Computed values

Task: estimate the PBEsol result for La2PdTi3O10 (I-4m2).
Answer: mean atomic volume 11.9 Å³/atom

Q: What does PET-MAD-S 1.6 (machine-learned potential) give for TaNbN2 (Pmm2)?
A: The mean atomic volume is 10.8 Å³/atom.

Q: What does PBE give for tetragonal ZrO2 (under 5 GPa pressure)?
A: The mean atomic volume is 11.3 Å³/atom.
When ZrO2 (P42/nmc) at ambient pressure is measured, the volume is 11.13 Å³/atom (diffraction).

Q: What does PBEsol give for cinnabar-type HgTe?
A: The mean atomic volume is 29.9 Å³/atom.
Experiment gives HgTe (F-43m) a volume of 33.85 Å³/atom (diffraction).

Q: What does rigid-ion Morse (force field) give for Ba2TiSnO6 (P4/mmm) (-2.25% biaxial strain in the (110) plane)?
A: The mean atomic volume is 13.0 Å³/atom.

Q: What does PBEsol give for TiIrSi (Pnma) (under uniaxial strain of +1.2% in the [010] direction)?
A: The mean atomic volume is 14.4 Å³/atom.

Task: estimate the PET-OMat-S (machine-learned potential) result for PbZrO3 (Pm-3m) (under 20 GPa pressure).
Answer: mean atomic volume 13.2 Å³/atom
As measured, PbZrO3 (Pbam) at ambient pressure has a volume of 14.27 Å³/atom (100 K, diffraction).

Task: estimate the PET-OMat-S (machine-learned potential) result for Zr3MoN4 (Cmmm).
Answer: mean atomic volume 11.6 Å³/atom